According to r2SCAN, Cs$_2$PbF$_6$ (Fm$\bar{3}$m) has a calculated smallest direct gap of 4.63 eV. According to PBEsol, ScMoB$_3$ (Cmcm) has an enthalpy of formation of -0.78 eV atom⁻¹. At the r2SCAN+D4 level, ThTe$_2$I$_2$ (C2/m) shows a ρ of 6.00 g/cc and an E$_{hull}$ (compound itself excluded from the hull) of -14 meV per atom. According to r2SCAN, La4Pb3 (I-43d) has an enthalpy of formation of -0.85 eV atom⁻¹. Experiment gives La4Pb3 (I-43d) a formation enthalpy of -489 kJ/mol (give or take 0.022, at 300 K, by direct isoperibol calorimetry). According to r2SCAN, Ga$_3$Al (Pm$\bar{3}$m) has an enthalpy of formation of 0.13 eV atom⁻¹. At the r2SCAN+rVV10 level, AlReO$_2$F$_4$ (P4/mmm) shows an atomic volume of 12.9 Å3/atom. According to r2SCAN, Ba$_6$Rh$_2$As (P$\bar{3}$1m) has a ρ of 4.22 g/cc, an E$_{coh}$ per atom of 3.37 eV atom⁻¹ and an electronic DOS g(E$_F$) of 0.522 per eV per atom. According to DD-r2SCANH, Ca$_2$Ti$_3$O$_8$ (C2/m) has a minimum direct energy gap less the fundamental gap with the dielectric-dependent hybrid DD-r²SCANH of 0.21 eV. According to r2SCAN, ScSBr (P4$_2$/mmc) has an enthalpy of formation of -2.09 eV atom⁻¹. According to r2SCAN+rVV10, TlInCl$_2$ (Pmmn) has a net spin moment of 0.00 Bohr magnetons per atom. According to r2SCAN, K$_2$Au$_5$P$_2$ (R$\bar{3}$m) has a ρ of 7.86 g/cc, an E$_{coh}$ per atom of 3.04 eV atom⁻¹ and an electronic DOS g(E$_F$) of 0.504 per eV per atom. According to PBE, of the electrons alone, BeV2O6 (C222) has a RI of 2.137 and a n$_{max}$ − n$_{min}$ of 0.304. According to r2SCAN, Cs$_3$NaTe$_2$ (Cmcm) has a calculated VBM–CBM gap of 2.08 eV. At the r2SCAN+rVV10 level, CsAu$_3$Se$_2$ (P$\bar{3}$m1) (remark: without LO-TO splitting) shows a highest-frequency Γ mode without LO–TO splitting of 243 1/cm. At the r2SCAN level, B$_2$O$_3$ (P4$_2$/mnm) shows an atomic volume of 8.4 Å3/atom. In experiments on B2O3 (P3121), the volume is 9.05 Å³/atom (diffraction). According to r2SCAN+rVV10, Pb$_2$O(SO$_4$) (C2/m) has a calculated VBM–CBM gap of 3.45 eV. According to r2SCAN, V$_3$MoP$_4$ (P$\bar{6}$m2) has a ħω_p (r²SCAN) of 3.10 eV, a 300 K resistivity of 8-nm-wide square nanowires calculated with the r²SCAN functional of 23.7 micro-ohm cm, a Ziman resistivity ρ$_e$-ph at T = 77 K (r²SCAN) of 1.54 micro-ohm cm, a maximum-to-minimum directional resistivity ratio from the r²SCAN functional of 1.73 and a lowest principal value of ρ$_e$-ph at room temperature from the r2SCAN functional of 16.10 micro-ohm cm. At the r2SCAN level, As$_2$P$_2$S (Cmcm) shows a ρ of 3.07 g/cc and an E$_{coh}$ per atom of 3.09 eV atom⁻¹. According to G0W0@r2SCAN, SbSeI (Pnma) has a lowest direct E$_g$^QP (G0W0 from r2SCAN) of 2.22 eV and a G₀W₀/r²SCAN gap difference E$_g$(direct) − E$_g$(fundamental) of 0.05 eV. According to an optimally tuned hybrid with spin-orbit coupling, delafossite CuRhO$_2$ has a calculated VBM–CBM gap of 2.30 eV. Experimentally, it has a band gap of 1.9 eV (3-layer polytype, powder, absorption edge in diffuse reflectance). At the an independent-particle absorption spectrum (r2SCAN+rVV10, shifted to HSE06's gap) level, Br$_3$F (Cm) shows a birefringence (λ = 589 nm) of 1.205, an index of refraction at 589 nm of 2.31 and a calculated absorption onset relative to the band gap of 0.12 eV. According to r2SCAN, spinel Y2CdS4 (Fd-3m) has a conduction-band density of states effective mass of 0.27 m0, a lightest principal electron mass of 0.28 m0, an effective electron mass m$_n$* in the direction of largest mass of 0.28 m0, an interband spacing to the next-higher band at the electron band edge of 1.16 eV, a valence-band DOS effective mass of 2.77 m0 and a hole effective mass in the lightest direction of 1.09 m0. According to r2SCAN, β-VO(PO$_4$) (Pnma) has a shear modulus G of 37.6 GPa and a modulus of elasticity of 90.5 GPa. According to r2SCAN, NaCaN (P4/nmm) has an atomic volume of 14.9 Å3/atom. According to r2SCAN, TaO$_2$ (I4$_1$/amd) has an atomic volume of 11.7 Å3/atom. As measured, TaO2 (I41/a) has a volume of 11.31 Å³/atom (diffraction). At the r2SCAN+rVV10 level, BaGeH (Cmcm) shows an optical transmission window width above the lowest-energy plasmon of 0.54 eV, a width of the energy window where the principal components of Re ε differ in sign of 0.61 eV, a chroma in the L*a*b* color space of 10, a L* of 59, an a* (+ red, − green) of 0.00 and a CIELAB yellow-blue coordinate b* of -10. At the r2SCAN+rVV10 level, Ba$_2$(OH)$_3$I (P$\bar{6}$2m) shows a min. optical phonon freq. (Γ point) of 52 1/cm, a highest optical phonon frequency for q → 0 including the nonanalytic term of 3649 1/cm and a mean polar phonon frequency of 75 1/cm. According to r2SCAN+rVV10, SnSbTe$_2$Cl (R3m) has a calculated Kane energy E$_P$ of the lowest direct interband transition of 0.63 eV. At the r2SCAN+rVV10 level, AgInGeSe$_4$ (I$\bar{4}$) shows a ρ of 5.59 g/cc, an E$_{hull}$ (compound itself excluded from the hull) of -16 meV per atom and an E$_{coh}$ per atom of 3.39 eV atom⁻¹. At the HSE06 with spin-orbit coupling level, AgBiP$_2$S$_6$ (P312) shows a spin splitting at the bottom of the conduction band with the HSE06 hybrid functional of 539 meV, an energy gap E$_g$ from the HSE06 hybrid functional with spin–orbit interaction of 2.06 eV, a valence-band-edge spin splitting calculated with HSE06 of 13 meV, a difference between the minimum direct gap and the fundamental gap (HSE06+SOC) of 0.11 eV and a valley splitting at the valence band maximum (HSE06) of 13 meV. In the lab, AgBiP2S6 (P-1) shows a band gap of 1.7 eV (powder, 295 K, diffuse reflectance). According to r2SCAN, from the optical spectrum, ScCu$_2$Si$_2$ (I4/mmm) has a Drude plasma energy ħω_p of 4.53 eV. According to HSE06+D3, LiScIn$_2$F$_6$ (Fm$\bar{3}$m) has a calculated VBM–CBM gap of 3.95 eV.